Calculated properties

crystal & symmetry & case & functional & remark & result & observed \\
\hline
YFrTe2 & P6_3/mmc & - & PET-MAD-S 1.6 (machine-learned potential) & - & V/N 40.5 Å^3/atom & - \\
Al7N3Sb4 & R3 & - & AM05 & doubtful & conduction-band effective mass 0.48 m0 & - \\
CdBeSi2P4 & I-4 & - & DFT (LDA) & - & calculated band gap 1.27 eV & - \\
RhRuBa2Ge2 & P-4m2 & -1% uniaxial strain along [100] & DFT-HSE06 & - & V/N 29.1 Å^3/atom & - \\
ZnAgCd & P-6m2 & - & DFT-PBEsol & without LO-TO splitting & highest-frequency Γ mode without LO–TO splitting 172 1/cm & - \\
B1 MgO & - & - & DD-r2SCANH & - & calculated band gap 8.50 eV & band gap = 7.8 eV \\
Zr2S3Te & P3m1 & +0.5% biaxial strain in the (0001) plane & r2SCAN+rVV10 & - & V/N 25.0 Å^3/atom & - \\
TaHfW3 & I4mm & - & DFT-PBEsol & - & ρ(300 K) 10.1 uOhm cm & - \\
AlIn3As2Sb2 & P3m1 & - & DFT-r2SCAN & without LO-TO splitting & highest-frequency Γ mode without LO–TO splitting 337 1/cm & - \\
Si3C & Imm2 & -4.5% biaxial strain in the (001) plane, other dimensions held & Tersoff (force field) & - & lowest q = 0 optical phonon frequency ν_opt (minus sign if imaginary) 160.2 1/cm & - \\
Mo6V & R-3m & - & PET-OMat-S (machine-learned potential) & - & G_VRH 104.0 GPa; VRH-averaged elastic modulus E 273.0 GPa; C11 374.1 GPa; C12 167.8 GPa; C13 184.3 GPa; C33 356.7 GPa & - \\
MgCd2HgSe4 & I-42m & +2.4% biaxial strain in the (001) plane & DFT-HSE06 & without LO-TO splitting & highest-frequency Γ mode without LO–TO splitting 263 1/cm & - \\
AlWSe4 & Cmmm & - & SCAN & - & V/N 22.2 Å^3/atom & - \\
Zn3FeTa2 & R-3m & - & DFT-PBEsol & not the ground state & near-Fermi-level density of states (DOS, window half-width ≈ 0.4 eV) 0.884 states/eV per atom; G_VRH 97.56 GPa; VRH-averaged elastic modulus E 246.7 GPa; C11 294.0 GPa; C12 108.4 GPa; C13 115.6 GPa & - \\
Ag2InYSr2Se6 & Cm & - & DFT-r2SCAN & - & lowest q = 0 optical phonon frequency ν_opt (minus sign if imaginary) 20.21 1/cm & - \\
alpha-BaZrP2O8 & C2/m & - & DFT-r2SCAN & - & V/N 15.0 Å^3/atom & - \\
Ba2LuPO6 & Fm-3m & +1.6% biaxial strain in the (001) plane & optPBE-vdW & - & strain energy 5.317 meV atom⁻¹; average in-plane stress (tensile positive) 4.241 GPa & - \\
MgSbO2F & P21/m & +1% uniaxial strain along [001] & vdW-DF & - & strain energy 0.262 meV atom⁻¹; uniaxial stress σ (positive in tension) 0.503 GPa & - \\
AlAuCaSi2 & I-4m2 & - & DFT-PBEsol & - & near-Fermi-level density of states (DOS, window half-width ≈ 0.2 eV) 0.236 states/eV per atom & - \\
NbKO3 & P4mm & +2% uniaxial strain along [001], other dimensions held & DFT-PBEsol & without LO-TO splitting & highest-frequency Γ mode without LO–TO splitting 617 1/cm & unstrained NbKO3 (orthorhombic perovskite, Amm2): highest zone-centre phonon = 602 cm⁻¹ (ceramic, 300 K, Raman scattering) \\
Al2Mn3Fe & P4/mmm & - & DFT-PBEsol & doubtful: two programs disagree under PBEsol & total magnetic moment per atom 0.86 μB/atom & - \\
GaCd2AgTe4 & I-42m & - & DFT-PBEsol & - & lowest q = 0 optical phonon frequency ν_opt (minus sign if imaginary) 32.35 1/cm & - \\
Zn2AuBa & R-3m & - & DFT-HSE06 & without LO-TO splitting & highest-frequency Γ mode without LO–TO splitting 159 1/cm & - \\
Co4Ti4YDy & Cmmm & - & MACE-MPA-0 (machine-learned potential) & - & V/N 17.1 Å^3/atom & - \\
Na2CdThTe4 & P2/m & - & DSH & - & calculated lowest direct band-gap energy E_dir 1.815 eV & - \\
Al2AgCuC2O2Cl8 & P1 & - & r2SCAN+D3(BJ) & - & enthalpy of formation -1.24 eV per atom & - \\
Y3Ag2AuCu3In3 & Imm2 & - & PET-MAD-S 1.6 (machine-learned potential) & - & G_VRH 23.61 GPa; VRH-averaged elastic modulus E 64.30 GPa; highest Γ-point phonon frequency of the simulation cell 169.8 1/cm; energy of mixing ΔE_mix (reference states: YAgCuIn and YAuCuIn, both in space group F-43m) -2.300 meV atom⁻¹; ν_VRH 0.362; polycrystalline longitudinal elastic wave velocity vl 3.574 km/s & - \\
CrLuY2O & P4/mmm & at 15 GPa & r2SCAN+rVV10 & - & total magnetic moment per atom 0.70 μB/atom & - \\
AgPd3Ca2 & R-3m & - & MACE-MPA-0 (machine-learned potential) & - & C44 27.94 GPa; ν_VRH 0.301; polycrystalline longitudinal elastic wave velocity vl 4.154 km/s; vt (polycrystal) 2.215 km/s; Debye temperature (elastic) 271.1 K & - \\
NbAlMg2O6 & R3 & - & HISS & doubtful & conduction-band effective mass 3.26 m0 & - \\
In4TeSeS2 & Cm & - & PET-OMat-S+D3(BJ) (machine-learned potential) & - & G_VRH 13.04 GPa; VRH-averaged elastic modulus E 33.64 GPa; highest Γ-point phonon frequency of the simulation cell 276.7 1/cm; ν_VRH 0.289 & - \\
Pt2PdK2Te4 & Fmmm & - & r2SCAN+rVV10+SOC & - & hole effective mass (harmonic mean over directions) 0.265 m0 & - \\